formula & symmetry & case & measured & functional & V/N [Å3/atom] \\
\hline
Y & #225 & at a pressure of 6 GPa & Y (P63/mmc) at ambient pressure: volume 33.01 Å³/atom (diffraction) & SCAN & 29 \\